{"compound": "Nb3Au", "space_group": "Pm-3n", "system": "+1.5% biaxial strain in the (111) plane", "method": "r2SCAN", "volume [Å³ per atom]": 18, "experiment": "unstrained Nb3Au (Pm-3n): volume 17.66 Å³/atom (diffraction)"}
{"compound": "MoO12Y6", "space_group": "R-3, No. 148", "method": "HSE06", "volume [Å³ per atom]": 13}
{"compound": "C3Cr2NTi2", "space_group": "R-3m, No. 166", "method": "r²SCAN+rVV10", "volume [Å³ per atom]": 9}
{"compound": "SSc2Se2", "space_group": "R3m, No. 160", "method": "LDA", "volume [Å³ per atom]": 22}
{"compound": "Sb6MoO12", "space_group": "R-3", "method": "PBEsol", "volume [Å³ per atom]": 15}
{"compound": "GeNb2Sn3", "space_group": "Fdd2, No. 43", "method": "PBEsol", "volume [Å³ per atom]": 21}
{"compound": "Cu5MgS5Se", "space_group": "P3m1, No. 156", "system": "+1.5% biaxial strain parallel to (0001)", "method": "MACE-MPA-0 (machine-learned potential)", "volume [Å³ per atom]": 20}
{"compound": "LaCuGeI", "space_group": "R-3m", "method": "r²SCAN+D3(BJ)", "volume [Å³ per atom]": 27}